Simulation summary

According to HSE06@PBE, CdGeI4 (space group Pm) (-1.5% uniaxial deformation along [010]) has a theoretical bandgap of 2.41 eV.
At the LDA level, w-BN (space group P63mc) (-3% uniaxial strain along [0001]) shows an a-axis length of 2.528 Å, a unit cell dimension c of 4.050 Å, a volumetric mass density of 3.677 g/cc, a mean distance to the closest neighbouring atom of 1.521 Å, a minimum first-shell coordination distance d_min of B of 1.521 Å and a distance from boron to the furthest atom in its first coordination sphere of 1.544 Å. Experiment gives unstrained BN (w-BN, P63mc) a = 2.55, c = 4.213 Å (298 K, X-ray structural analysis). Experiment gives unstrained BN (wurtzite, P63mc) a density of 3.49 g/cm³ (296 K).
At the PBEsol level, TiSiO4 (space group P2) (+1.5% uniaxial deformation along [001]) shows a strain energy E_s of 0.466 meV atom⁻¹ and a uniaxial stress (tension positive) of 0.627 GPa.
According to PBE, WMoTe4 (space group Pm) has a D(E) averaged from about 0.4 eV below to about 0.4 eV above E_F of 0.337 states/eV per atom.
According to r²SCAN+rVV10, Mg2HgZnS4 (space group Cm) has a harmonic mean of the directional hole effective masses of 0.794 m_e.
At the PBEsol level, CaZn3O4 (space group Amm2) shows a m_e* of 0.23 m_e.
According to PBE+D3(BJ), Au2PbGeSe4 (space group I-4) has a theoretical minimum vertical band gap of 0.660 eV.
At the LDA level, PbSnS2 (space group P3m1) (same cell size and shape as PbZnS2) shows a theoretical bandgap of 0.00 eV. In the lab, unstrained PbSnS2 (Pnma) shows an optical gap of 1.05 eV.
According to PBE, PbSnO2 (space group R3m) (+1.5% biaxial strain in the (0001) plane) has a volume of 19.2 Å3/atom.
According to MACE-MPA-0 (machine-learned potential), HfSn3Se8 (space group I-42m) has a volume of 26.2 Å3/atom.
According to HSE06@PBE, KLaHf2O6 (space group P4/mmm) has a theoretical bandgap of 5.25 eV.
At the r²SCAN+D3(BJ) level, Al2AsSb (space group P3m1) (remark: doubtful: it includes the strain energy of another functional's geometry) shows a ΔE_f of -0.37 eV atom⁻¹.
At the r²SCAN+D3(BJ) level, trigonal Te (space group P3121) (remark: without LO-TO splitting) shows a highest phonon wavenumber at q = 0 (without LO–TO splitting) of 139 1/cm. In the lab, Te (P3121) shows a highest zone-centre phonon of 144 cm⁻¹ (crystalline tellurium (helical chains), Raman spectroscopy).
At the PET-MAD-S 1.6 (machine-learned potential) level, a 2D sheet of NbMoSe4 (ε_biax = +0.8% in plane) shows a strain energy E_s of 1.420 meV atom⁻¹ and a mean in-plane stress (σ_xx + σ_yy)/2 (negative in compression) of 0.831 N/m.
At the LDA level, NiCrO4 (space group Cmcm) (+1.6% biaxial strain parallel to (001), zero out-of-plane strain) shows a mean distance to the closest neighbouring atom of 1.698 Å, a minimum first-shell coordination distance d_min of Ni of 1.882 Å and a distance from nickel to the furthest atom in its first coordination sphere of 1.988 Å.
According to rVV10, WTi3Se5Te3 (space group P3m1) (P = 1 GPa) has a (V − V_0)/V_0 of -2.522 %.
At the LDA level, AgCuAl (space group P3m1) (remark: doubtful: the k-mesh, or the interpolation on it, may be too coarse) shows a D(E) averaged from about 0.2 eV below to about 0.2 eV above E_F of 0.295 states/eV per atom.
According to PBE+D3(BJ), Li3In (space group Fm-3m) (same cell size and shape as Li3Hg) (remark: without LO-TO splitting) has a highest phonon wavenumber at q = 0 (without LO–TO splitting) of 400 1/cm.
At the PBE level, GdCo2Si2 (space group I4/mmm) (-1.2% uniaxial strain along [001]) shows an a-axis length of 3.909 Å, a unit cell dimension c of 9.692 Å, a volumetric mass density of 7.431 g/cc, a mean distance to the closest neighbouring atom of 2.429 Å, a minimum first-shell coordination distance d_min of Gd of 3.035 Å and a distance from gadolinium to the furthest atom in its first coordination sphere of 3.113 Å. When unstrained GdCo2Si2 (tetragonal ThCr2Si2 type, I4/mmm) is measured, a = 3.911, c = 9.803 Å (powder X-ray diffraction).
At the PET-OMat-S (machine-learned potential) level, SnSi9 (space group I-4) (remark: without LO-TO splitting) shows a highest phonon wavenumber at q = 0 (without LO–TO splitting) of 492 1/cm.
At the PET-OMat-S (machine-learned potential) level, zinc-blende InSb (space group F-43m) (-1% biaxial strain in the (111) plane) shows a volume of 36.0 Å3/atom. Experiment gives unstrained InSb (F-43m) a volume of 33.85 Å³/atom (diffraction).
According to PET-OMat-S (machine-learned potential), YCu4In (space group F-43m) has a ΔE_f of -0.28 eV atom⁻¹.
At the r²SCAN+D3(BJ) level, MgSnO3 (space group C2/m) shows a theoretical bandgap of 2.54 eV. In the lab, MgSnO3 (phase not stated) shows an optical gap of 3.38 eV (film, direct allowed, spray-deposited from 1:1 Mg:Sn solution, annealed at 500 C, Tauc plot).
According to PBE+D3, Se (space group P3121) has an E − E(C2/m) of -102.3 meV atom⁻¹.
According to PBE, SnSiO4 (space group Cc) (-0.5% uniaxial deformation along [100]) has a theoretical minimum vertical band gap of 2.870 eV.
At the Stillinger-Weber (force field) level, CdHg4Se5 (space group I-4m2) shows a volume of 28.1 Å3/atom.
At the GFN1-xTB (tight binding) level, V4CN3 (space group Pm-3m) shows a bulk modulus K of 183 GPa.
At the r2SCAN level, R8 Ge (remark: doubtful: it includes the strain energy of another functional's geometry) shows an energy relative to the lonsdaleite phase of 154.6 meV atom⁻¹.
According to PBEsol, Cd2STe (space group P3m1) (-0.75% biaxial strain parallel to (0001)) (remark: without LO-TO splitting) has a highest phonon wavenumber at q = 0 (without LO–TO splitting) of 262 1/cm.
According to PBE+D3(BJ), WMoS2Te2 (space group P-6m2) (+1% uniaxial deformation along [0001]) has a volume of 20.6 Å3/atom.
According to HSE06@PBE, BaCl2 (space group P-62m) has a theoretical bandgap of 5.85 eV.
At the optB88-vdW level, distorted 1T-NbTe2 shows an electronic DOS g(E_F) of 0.413 states/eV per atom.